{"compound": "Lu₄B₂O₉", "space_group": "Cm, No. 8", "method": "PBE0", "volume [Å³ per atom]": 11.8}
{"compound": "Ag₃Cu₂Ru₂Y₁₂", "space_group": "Immm, No. 71", "method": "r²SCAN", "volume [Å³ per atom]": 25.7}
{"compound": "Ba2AuAs", "space_group": "Amm2", "method": "r²SCAN", "volume [Å³ per atom]": 33.6}
{"compound": "Ba2Lu2ZrO7", "space_group": "C2/m", "method": "HSE06", "volume [Å³ per atom]": 15.0}
{"compound": "Be₂Rh₃Si", "space_group": "P3̄m1, No. 164", "method": "r²SCAN", "volume [Å³ per atom]": 11.2}
{"compound": "ReON", "space_group": "R3m, No. 160", "method": "PBE", "volume [Å³ per atom]": 13.1}
{"compound": "NbTaZr₂B₄", "space_group": "Pmm2, No. 25", "method": "r²SCAN", "volume [Å³ per atom]": 12.4}
{"compound": "PbO-type iron(II) selenide", "system": "non-spin-polarized", "method": "r²SCAN", "volume [Å³ per atom]": 19.1, "experiment": "FeSe (P4/nmm): volume 19.65 Å³/atom (293 K, diffraction)"}
{"compound": "Fe₄Ca₂Sr₂O₉", "space_group": "I4/mmm, No. 139", "method": "r²SCAN", "volume [Å³ per atom]": 12.6}
{"compound": "SrRbAs", "space_group": "P4/nmm, No. 129", "method": "r²SCAN+rVV10", "volume [Å³ per atom]": 38.8}
{"compound": "MgThSi", "space_group": "I4/mmm, No. 139", "method": "r²SCAN", "volume [Å³ per atom]": 23.4}
{"compound": "CuTiCl2F4", "space_group": "I-4m2", "method": "r²SCAN+U", "volume [Å³ per atom]": 17.6}
{"compound": "SiS2", "space_group": "P41212", "method": "HSE06+D3", "volume [Å³ per atom]": 20.6, "experiment": "SiS2 (I-42d): volume 21.34 Å³/atom (diffraction)"}
{"compound": "SnTl₂S₃", "space_group": "P2₁/m, No. 11", "method": "r²SCAN", "volume [Å³ per atom]": 26.3, "experiment": "SnTl2S3 (C2/m): volume 27.15 Å³/atom (diffraction)"}
{"compound": "BeCoP", "space_group": "Pnma, No. 62", "method": "r²SCAN", "volume [Å³ per atom]": 10.7}
{"compound": "Cd₃Na₈S₇", "space_group": "Imm2, No. 44", "method": "r²SCAN", "volume [Å³ per atom]": 25.1}
{"compound": "FeCsO₂", "space_group": "Cc, No. 9", "method": "r²SCAN+U+rVV10", "volume [Å³ per atom]": 18.2}
{"compound": "UHg2Zn2", "space_group": "I4/mmm", "method": "PBE", "volume [Å³ per atom]": 22.1}
{"compound": "TiBaNa₂O₄", "space_group": "I4̄2m, No. 121", "method": "r²SCAN", "volume [Å³ per atom]": 15.2}
{"compound": "BeTh₂SiC", "space_group": "R3m, No. 160", "system": "non-spin-polarized", "method": "r²SCAN", "volume [Å³ per atom]": 19.2}
{"compound": "LuBiO2Se", "space_group": "Cmcm", "method": "HSE06+D3", "volume [Å³ per atom]": 16.7}
{"compound": "strontium metatantalate (SrTa₂O₆)", "space_group": "P3̄, No. 147", "method": "PBE", "volume [Å³ per atom]": 14.8, "experiment": "SrTa2O6 (Pnma): volume 13.12 Å³/atom (diffraction)"}
{"compound": "W4Si8N16Se3", "space_group": "P-1", "method": "r²SCAN+rVV10", "volume [Å³ per atom]": 13.1}
{"compound": "PtYAs", "space_group": "P6̄2m, No. 189", "method": "r²SCAN", "volume [Å³ per atom]": 19.3}